With DFT-PBE, we obtain for Zn4Se3Te (P3m1, #156) a formation enthalpy of -0.63 eV/atom.

With HSE06@PBE, we obtain for NaNbO3 (Pna21) a calculated energy band gap of 4.36 eV. In experiments on NaNbO3 (Pbcm), the band gap is 3.78 eV (295 K, spectroscopic ellipsometry).

Calculations on double perovskite Ba2NiWO6 with DFT-PBEsol yield a D_calc of 7.926 g cm⁻³, an average nearest-neighbor distance ⟨dNN⟩ of 2.127 angstrom, a unit-cell edge length a of 8.010 angstrom and a mean distance d_avg of the 6 nearest atoms from the Ni site of 2.072 angstrom. When it is measured, a = 8.06 Å (powder, diffraction).

With rigid-ion Morse (force field), we obtain for MnZnTiO4 (Imma, #74) (uniaxial [001] strain of -1.5%) an energy difference ΔE with respect to the unstrained lattice of 1.085 meV/atom and a tension-positive uniaxial stress of -2.021 GPa.

With DFT-PBE, we obtain for HfZrSnO6 (P3m1, #156) a unit-cell edge length a of 3.576 angstrom, a c lattice constant of 9.069 angstrom, a D_calc of 8.010 g cm⁻³ and an average nearest-neighbor distance ⟨dNN⟩ of 2.201 angstrom.

Calculations on Li2Co6Pd2In3 (P63/mmc, #194) with DFT-PBE yield a maximum local spin moment of 1.600 μ_B.

Calculations on Sc2ZnSe4 spinel with DFT-PBE (remark: doubtful: the gap is so narrow that the bands may be crossed or inverted) yield a calculated lowest direct band-gap energy E_dir of 0.140 eV. Experiment gives Sc2ZnSe4 (Fd-3m) a band gap of 1.35 eV (powder, diffuse reflectance).

Calculations on Si2CGe (P3m1, #156) with DFT-PBE yield a unit-cell edge length a of 3.462 angstrom, a c lattice constant of 5.954 angstrom, a D_calc of 3.783 g cm⁻³ and an average nearest-neighbor distance ⟨dNN⟩ of 2.048 angstrom.

Calculations on cubic NaTaO3 (4 GPa) with r2SCAN+D3(BJ)-ATM+SOC yield an electron effective mass m* of 0.41 m₀.

With SevenNet-l3i5 (machine-learned potential), we obtain for ZnSnO2 (Imma, #74) a volume of 18.6 Å³/atom.

With DFT-PBE, we obtain for a 2D sheet of GaS (remark: doubtful) an electron affinity of 3.82 eV.

With r2SCAN+rVV10, we obtain for W3MoSe8 (Imm2, #44) (biaxially strained by +0.5% in the (001) plane) an orientationally averaged effective hole mass (harmonic average) of 0.820 m₀.

With PET-OMat-S (machine-learned potential), we obtain for NbMoN2 (P-6m2) (+6.75% shear strain between [0001] and [1-100]) an energy difference ΔE with respect to the unstrained lattice of 36.38 meV/atom and a shear stress σs of 16.12 GPa.

Calculations on a 2D sheet of WS2 (isotropic in-plane strain of +4.8%) with DFT-PBE yield an electron affinity of 4.58 eV.

Calculations on BaMgSe2 (R-3m, #166) with PBE+D4 (remark: doubtful; without LO-TO splitting) yield a highest optical phonon frequency at Γ of 335 cm^-1.

Calculations on FeRhPd2 (Fm-3m, #225) with MACE-MPA-0 (machine-learned potential) (remark: without LO-TO splitting) yield a highest optical phonon frequency at Γ of 176 cm^-1.